C4H16CoN11O3 (C2/c): theory against experiment

Volume. Calculations give 8.19 Å³/atom with r²SCAN+rVV10. Measurements give 8.48 Å³/atom (153 K, diffraction).